DFT results

* zinc-blende ZnS [F-43m], -1% biaxial strain in the (111) plane: r²SCAN cell volume per atom 19.3 Å3/atom [experiment: unstrained ZnS (F-43m): volume 19.78 Å³/atom (diffraction)]